Computed values

According to MACE-MPA-0 (machine-learned potential), Ba2SrTi3O9 (space group P3m1) has a volume of 13 Å³/atom.

At the r2SCAN meta-GGA level, trigonal C6 Si5 Sn1 (space group P3m1) (at 3 GPa) shows a volume of 11 Å³/atom.

At the r2SCAN meta-GGA level, orthorhombic Hf2 O6 Ti1 (space group C222) shows a volume of 23 Å³/atom.

At the EAM (force field) level, orthorhombic Al4 Ti1 W1 (space group Amm2) (ε_[001] = +1%, uniaxial) shows a volume of 17 Å³/atom.

At the r2SCAN meta-GGA level, epsilon-dititanium nitride (space group P4₂/mnm) shows a volume of 12 Å³/atom. When Ti2N (P42/mnm) is measured, the volume is 12.37 Å³/atom (diffraction).

According to rSCAN, rhombohedral MgSiN₂ (magnesium silicon nitride) (space group R3m) (+1.5% isotropic strain within the (0001) plane) has a volume of 11 Å³/atom.

At the DFT (PBE) level, InGaScAlO6 (space group R3) shows a volume of 11 Å³/atom.

According to MACE-MPA-0 (machine-learned potential), Rb6ClBr5 (space group C2/m) (+1% biaxial strain in the (100) plane) has a volume of 36 Å³/atom.